Calculated properties

rhombohedral ScCoF<sub>6</sub> (space group R-3) by HSE06 → largest local magnetic moment (spin contribution) 3.346 μB
monoclinic C<sub>14</sub>H<sub>24</sub>N<sub>2</sub>NiO<sub>15</sub>P<sub>4</sub> (space group C2/c), under 1 GPa pressure by HSE06 → largest local magnetic moment (spin contribution) 1.716 μB
monoclinic Ca<sub>2</sub>CrVO<sub>6</sub> (space group C2/m) by r2SCAN → largest local magnetic moment (spin contribution) 2.636 μB
trigonal RbMgCrCl<sub>6</sub> (space group P312), collinear AFM, moments changing sign from one (0001) plane to the next by r2SCAN → largest local magnetic moment (spin contribution) 2.948 μB, ΔE vs. ferromagnetic start 0.01 meV per Cr atom
monoclinic Mg<sub>2</sub>Cr<sub>2</sub>O<sub>7</sub> (space group C2/m), parallel spin alignment by PBEsol → largest local magnetic moment (spin contribution) 0.946 μB
tetragonal Rb<sub>3</sub>OsO<sub>4</sub> (space group I4/mmm) by PBEsol+SOC → largest local magnetic moment (spin contribution) 0.553 μB, magnitude of the largest atomic orbital magnetic moment 0.336 μB
triclinic copper metavanadate (space group P-1), -1% [001] uniaxial strain by r2SCAN → largest local magnetic moment (spin contribution) 0.661 μB, strain-induced change in total energy 0.263 meV per atom, uniaxial stress (+ tensile, − compressive) -0.711 GPa [experiment: unstrained CuV2O6 (triclinic, P-1): ordered moment = 0.72 μB (for Cu, 0 K, powder neutron diffraction with NMR extrapolation)]
monoclinic C<sub>4</sub>H<sub>16</sub>Cl<sub>4</sub>FeN<sub>2</sub> (space group P2<sub>1</sub>/c), under 0.5 GPa pressure by LDA → largest local magnetic moment (spin contribution) 3.275 μB
C32H22CuN8O4S4 (space group P1), at 4 GPa by r2SCAN+D3(BJ) → largest local magnetic moment (spin contribution) 0.354 μB
Na2InFeO4 (space group P2/m) by PBEsol → largest local magnetic moment (spin contribution) 3.891 μB
tetragonal Li<sub>2</sub>YbGdF<sub>8</sub> (space group I-4) by r2SCAN (remark: 4f moments left out) → largest local magnetic moment (spin contribution) 6.755 μB
VInSbF6 (space group P3), spins 120° spiral by rev-vdW-DF2 → largest local magnetic moment (spin contribution) 2.587 μB, energy with respect to the calculation started from parallel spins 0.124 meV per V atom
ScTi2NiO6 (space group R3) by HSE06 (remark: doubtful) → largest local magnetic moment (spin contribution) 1.699 μB
FeBr2 (space group C2/m) by HSE06 (remark: not the ground state) → largest local magnetic moment (spin contribution) 3.697 μB [experiment: FeBr2 (P-3m1): ordered moment = 4.2 μB (for Fe, 4.2 K)]
Cs2MnF4 (space group I4/mmm) by PBEsol → largest local magnetic moment (spin contribution) 4.116 μB
trigonal TlCdCrBr<sub>6</sub> (space group P312) by mTASK → largest local magnetic moment (spin contribution) 3.363 μB
trigonal KCdCrBr<sub>6</sub> (space group P312), +1% isotropic strain within the (0001) plane by HSE06 → largest local magnetic moment (spin contribution) 3.061 μB, strain-induced change in total energy 0.680 meV per atom, ⟨σ<sub>∥</sub>⟩ (tension positive) 0.402 GPa
orthorhombic UCu<sub>2</sub> (space group Cmcm) by PBEsol (remark: doubtful) → largest local magnetic moment (spin contribution) 1.875 μB
monoclinic molybdenum tetrabromide (space group C2/m), +0.8% [001] uniaxial strain by optPBE-vdW → largest local magnetic moment (spin contribution) 0.755 μB
tetragonal europium hydride chloride (space group P4/nmm) by PBE0 → largest local magnetic moment (spin contribution) 6.814 μB
orthorhombic OsF<sub>2</sub>I<sub>2</sub> (space group Cmmm) by LDA → largest local magnetic moment (spin contribution) 1.115 μB
Ti3MoSe6 (space group R-3) by HSE06 (remark: doubtful) → largest local magnetic moment (spin contribution) 2.015 μB
triclinic BiTl<sub>2</sub>FeO<sub>6</sub> (space group P1), 120° spiral spin structure by HISS → largest local magnetic moment (spin contribution) 4.075 μB, total energy with respect to the ferromagnetically initialised state -6.039 meV per Fe atom
tetragonal CsRbMnCl<sub>4</sub>Br<sub>2</sub> (space group I-4m2) by HSE06 → largest local magnetic moment (spin contribution) 3.405 μB
tetragonal Pt<sub>4</sub>NiAg (space group P4/mmm), collinear AFM, moments changing sign from one (110) plane to the next by PBEsol → largest local magnetic moment (spin contribution) 0.001 μB, relative energy E<sub>rel</sub> (FM-initialized state taken as zero) 42.93 meV per Ni atom
hexagonal cesium vanadium trichloride (space group P6<sub>3</sub>/mmc), +1.5% isotropic strain within the (0001) plane by N12 (remark: doubtful: the run may have ended in a false, metastable or unconverged electronic or spin state) → largest local magnetic moment (spin contribution) 1.948 μB, strain-induced change in total energy 0.509 meV per atom, ⟨σ<sub>∥</sub>⟩ (tension positive) 0.374 GPa [experiment: unstrained CsVCl3 (CsNiCl3 type, P63/mmc): ordered moment = 1.9 μB (single crystal, for V, extrapolated to 0 K)]
FeF3 (space group Pm-3m), spins up-up-down-down by OFR2 → largest local magnetic moment (spin contribution) 4.199 μB, total energy with respect to the ferromagnetically initialised state -63.49 meV per Fe atom [experiment: FeF3 (pyrochlore, Fd-3m): ordered moment = 3.32 μB (for Fe, neutron diffraction)]
rhombohedral manganese(III) oxide (space group R-3) by HSE06 → largest local magnetic moment (spin contribution) 4.673 μB [experiment: Mn2O3 (Pbca): ordered moment = 3.5 μB (for Mn, 2 K, neutron powder diffraction)]
cubic Cs<sub>2</sub>RbCrF<sub>6</sub> (space group Fm-3m) by PBEsol+SOC → largest local magnetic moment (spin contribution) 2.796 μB, magnitude of the largest atomic orbital magnetic moment 0.036 μB
RaMnSeO6 (space group P312), at 6 GPa by HSEsol → largest local magnetic moment (spin contribution) 2.881 μB
NiAg2Cu4 (space group R3m) by LDA (remark: doubtful) → largest local magnetic moment (spin contribution) 0.000 μB
tetragonal Cs<sub>2</sub>MnCl<sub>5</sub>Br (space group I4mm), two-up, one-down spin sequence by PBEsol+U → largest local magnetic moment (spin contribution) 3.093 μB, E − E(FM start) -2.465 meV per Mn atom